{"formula": "ordered Ga0.2Sc0.8N", "sg": "I4/m", "xc": "DFT (PBEsol)", "Debye temperature Θ_D from the average sound velocity [K]": 801.1}
{"formula": "ordered CoSi0.25Ge0.75", "sg": "Cm", "xc": "DFT (PBEsol)", "computed VBM–CBM gap [eV]": 0.00}
{"formula": "zinc-blende aluminum phosphide", "xc": "hybrid DFT (HSE06)", "computed VBM–CBM gap [eV]": 2.38, "expt.": "band gap 2.5 eV"}
{"formula": "Hf4AuAgAl6", "sg": "C2/m", "xc": "DFT (PBEsol)", "near-Fermi-level density of states (DOS, window half-width ≈ 0.4 eV) [states/eV per atom]": 0.649}
{"formula": "VZrTi2Si8", "sg": "Amm2", "xc": "DFT (PBEsol)", "ΔE_f [eV atom⁻¹]": -0.60}
{"formula": "Cd2MnSeTe2", "sg": "Imm2", "case": "-1% (001) biaxial strain", "xc": "DFT (PBEsol)", "distance from Mn to its farthest first-shell neighbor [Å]": 2.694, "out-of-plane strain ε_⊥ for the (001) orientation [%]": 1.482}
{"formula": "HfReS2Se2", "sg": "P-6m2", "case": "+3.6% (0001) biaxial strain", "xc": "rev-vdW-DF2", "out-of-plane strain ε_⊥ for the (0001) orientation [%]": -1.148}
{"formula": "Co6ZrSiGe5", "sg": "P-6m2", "case": "+0.5% strain applied along the [1-100] axis", "xc": "DFT (PBEsol)", "computed VBM–CBM gap [eV]": 0.00}